DFT results

* InGaSb2 in P3m1, (11-20) surface, 6.7 Å film: PBEsol EA 4.46 eV
* Sn2S3Se in Pmn21, sheet, 1 layer: revPBE+D3 (remark: doubtful) EA 5.01 eV
* MgZn3O4 in P3m1, (11-20) surface, 8.1 Å film: PBEsol EA 4.19 eV
* CuPt-ordered Ga2AsSb in R3m, (11-20) surface, 4.2 Å film: PBE EA 3.83 eV
* o-HfO2 in Pca2_1, (1 0 0)-oriented surface, 10.4-Å-thick slab: r2SCAN EA 2.89 eV; vs lab value: HfO2 (phase not stated): electron affinity = 2.5 eV
* HgGeBr3Cl3, ultrathin sheet: PBE+D3 (remark: doubtful) EA 5.00 eV
* Cd3S2Se in P3m1, (11-20) surface, 4.3 Å film: PBE EA 3.90 eV
* orthorhombic InAgS2, (0 1 0)-oriented surface, 12.3-Å-thick slab: SCAN EA 4.65 eV
* Si3N4, (0001)-cut slab, thickness of about 7 Å, with substitution of the outermost N by As: PBEsol EA 3.95 eV
* SnSSe, ultrathin sheet: HSE06 (remark: doubtful) EA 4.83 eV
* AlGa3P2As2 in Cm, (0 1 0)-oriented surface, 9.8-Å-thick slab: PBEsol EA 4.45 eV
* AuKS in Cmcm, (1 0 0)-oriented surface, 6.3-Å-thick slab: HSE06@PBE EA 2.19 eV
* CdSnSb2 in P3m1, (11-20) surface, 9.2 Å film: PBEsol EA 4.33 eV
* Cd2AsCl in P3m1, (11-20)-oriented surface, 8.9-Å-thick slab: revPBE+D3(BJ) EA 4.20 eV
* ScGdO3 in Pnma, (1 0 0)-oriented surface, 11.5-Å-thick slab: HSE06 EA 2.11 eV
* GeSi3 in Pmma, (1 1 0)-oriented surface, 4.1 Å slab, dangling bonds saturated with H: r2SCAN EA 3.02 eV
* Cd4SeTe3 in Cm, (0 1 0)-oriented surface, 9.2-Å-thick slab: PBEsol EA 4.04 eV
* In5P2As3 in R3m, (11-20)-oriented surface, 8.6-Å-thick slab: PBE EA 4.08 eV
* BiCdO2Cl, neutral V_Cd center in a sheet, simulation box of 20 atoms: PBEsol EA 5.88 eV
* PbBr2 in R-3m, ultrathin sheet, 3-layer slab: r²SCAN+rVV10 EA 4.20 eV
* Al3GaSb4 in R3m, (11-20)-oriented surface, 11.0-Å-thick slab: PBE EA 4.17 eV
* vacancy-ordered double perovskite HfCs2Cl6, (1 1 0)-oriented surface, 10.9-Å-thick slab: r2SCAN EA 2.96 eV
* hexagonal GeO2, (0001)-oriented surface, 11.3-Å-thick slab: HSE06@PBE EA 4.66 eV
* MoWS3Te in Pm, ultrathin sheet, 2-layer slab: rev-vdW-DF2 (remark: doubtful) EA 5.41 eV
* rutile SnO2, (1 0 0)-oriented surface, 14.5-Å-thick slab: PBEsol EA 6.84 eV; vs lab value: SnO2 (P42/mnm): electron affinity = 4.8 eV
* wurtzite InSb in P6_3mc, (11-20)-oriented surface, 9.2-Å-thick slab: HSE06 EA 3.53 eV; vs lab value: InSb (F-43m): electron affinity = 4.59 eV
* AlGa2N3 in Imm2, (100) surface, 6.3 Å film: PBE+D3(BJ) EA 3.79 eV
* thortveitite-type Sc2Si2O7, (1 1 0)-oriented surface, 15.4-Å-thick slab: PBE EA 3.20 eV
* MoSe2, P substituting for Se in a sheet, 12.5% P: r2SCAN (remark: doubtful) EA 5.29 eV
* monoclinic ZrO2 in P2_1/c, (0 0 1)-oriented surface, 5.3-Å-thick slab: PBE (remark: doubtful: a label or description may not fit the structure that was computed) EA 3.10 eV; vs lab value: ZrO2 (phase not stated): electron affinity = 2.5 eV
* In2SbCl in P-6m2, ultrathin sheet, 1 monolayer: rev-vdW-DF2 EA 3.88 eV
* Ge4S2SeTe in Pm, sheet, 1 layer: HSE06@PBE (remark: doubtful) EA 3.53 eV